At the r2SCAN level, the (001) facet of B1 CaSe (5.9 Å film) shows an ionization potential (IP) of 5.13 eV.

At the LDA level, the (110) facet of chalcopyrite AgGaSe2 (4.2 Å film) shows an ionization potential (IP) of 6.20 eV.

At the rev-vdW-DF2 level, a sheet of W2MoS5Se [Cm] (2 layers) (remark: doubtful) shows an ionization potential (IP) of 5.57 eV.

According to r2SCAN, the (11-20) facet of hexagonal AgAsSr [No. 194] (4.4 Å film) has an ionization potential (IP) of 3.82 eV.

According to PBEsol, the (001) facet of powellite (CaMoO4) (11.6 Å film) has an ionization potential (IP) of 7.51 eV.

At the rVV10 level, a 2D slab of AlN shows an ionization potential (IP) of 5.39 eV.

At the PBE level, a 2D slab of 1T-PtS2 (4 layers) shows an ionization potential (IP) of 5.42 eV.

According to LDA, a 2D slab of theophrastite (H2NiO2) (4 layers) has an ionization potential (IP) of 2.01 eV.

According to HSE03, the (11-20) surface of SnSi3 [P3m1] (8.1 Å film, hydrogen-capped) has an ionization potential (IP) of 5.06 eV.

According to r2SCAN, a neutral S antisite on the Mo site (S_Mo) in a sheet of MoS6W2 (36-atom cell) has an ionization potential (IP) of 5.47 eV.

At the PBEsol level, the (010) facet of marcasite-type FeSe2 (14.5 Å film) (remark: doubtful) shows an ionization potential (IP) of 4.97 eV.

At the PBE+D3(BJ) level, the (110) facet of AsGa (22.4 Å film) shows an ionization potential (IP) of 4.73 eV. As measured, it has an ionisation energy of 5.56 eV ((110) face).

At the PBE level, the (110) facet of rocksalt BaTe (9.8 Å film) shows an ionization potential (IP) of 3.79 eV. In experiments on BaTe (cubic, Fm-3m), the ionisation energy is 4.8 eV (298 K, photoelectric threshold).

At the LDA level, the (010) facet of orthorhombic O6Pb2SnTi [No. 38] (12.0 Å film) shows an ionization potential (IP) of 5.68 eV.

At the PBEsol level, the (100) facet of tetragonal HfO8Ti2Zr [No. 119] (10.2 Å film) shows an ionization potential (IP) of 7.08 eV.

At the r2SCAN level, the (110) facet of chalcopyrite-type Sb2SnZn (8.9 Å film) shows an ionization potential (IP) of 4.71 eV.